Calculated properties

RbGeBrI2 (Cm), +3.6% uniaxial strain along [001] by PBE0 => calculated smallest direct gap 2.262 eV
stishovite (silicon(IV) oxide), under +1.2% shear between [100] and [001] by HSE06@PBE => calculated smallest direct gap 7.844 eV; vs measured: unstrained SiO2 (P42/mnm): optical gap 8.75 eV (single crystal, 290 K, optical absorption threshold)
SiC3 (Imm2, no. 44), ε_[100] = +2%, uniaxial by HSE06@PBE => calculated smallest direct gap 2.245 eV
VMo3Se4Te4 (Cm, no. 8) by r²SCAN+rVV10 => calculated band gap 0.00 eV